Q: What does GW (G0W0 from PBE) give for tin tetrafluoride [#139]?
A: The theoretical band gap is 6.4 eV.

Task: estimate the HSE06+D3(BJ) result for Al2 Ga1 O6 Sc1 [#8].
Answer: theoretical band gap 5.7 eV

Task: estimate the rev-vdW-DF2 result for Sn2SbS2I3 [Cmcm] (+1% biaxial strain in the (010) plane).
Answer: theoretical band gap 0.6 eV
Experimentally, unstrained Sn2SbS2I3 (orthorhombic, Cmcm) has a band gap of 1.65 eV.

Task: estimate the HSE06@PBE result for strontium lanthanum gallate [#107] (biaxial ε∥ = +0.5%, (110) plane).
Answer: theoretical band gap 5.2 eV

Task: estimate the PBEsol result for Cu2 F3 [#167] (same cell size and shape as Ag₂F₃).
Answer: theoretical band gap 0.0 eV

Q: What does HSE06@PBE give for Hf1 O6 Sn1 Sr2 [#124]?
A: The theoretical band gap is 5.4 eV.

Task: estimate the HSE06 result for Li1 Na1 S4 Y2 [#2] (C2/m-ordered).
Answer: theoretical band gap 3.1 eV

Q: What does PBE0@PBE give for Ga2 In1 N4 Y1 [#82]?
A: The theoretical band gap is 3.0 eV.

Task: estimate the HSE06@PBE result for matlockite (PbFCl) [#129] (biaxial ε∥ = -3%, (100) plane).
Answer: theoretical band gap 4.4 eV
In experiments on unstrained PbFCl (P4/nmm), the band gap is 5.2 eV (single crystal, reflection spectroscopy).

Q: What does LAK give for Ge3 Si5 [#38]?
A: The theoretical band gap is 1.1 eV.

Q: What does PBEsol+D3(BJ) give for Ag1 Cu1 In1 Sn1 [#6] (under an applied pressure of 0.5 GPa)?
A: The theoretical band gap is 0.0 eV.

Task: estimate the PBE result for Al1 Mn3 [#139] (biaxial ε∥ = -1%, (001) plane).
Answer: theoretical band gap 0.0 eV

Task: estimate the PBEsol result for K1 La1 Nb1 O6 Ti1 [#216] (+1.6% [111] uniaxial strain, lateral dimensions fixed).
Answer: theoretical band gap 0.0 eV

Task: estimate the HSE06 result for Pb2 Se1 Te1 [#115].
Answer: theoretical band gap 0.8 eV
When PbSe0.5Te0.5 (alloy, Fm-3m) is measured, the band gap is 0.3 eV (300 K, optical gap).

Task: estimate the PBEsol result for a two-dimensional crystal of tungsten disulphide.
Answer: theoretical band gap 1.9 eV

Q: What does PBE0@PBE give for Li2 O4 Pb1 Si1 [#152]?
A: The theoretical band gap is 4.8 eV.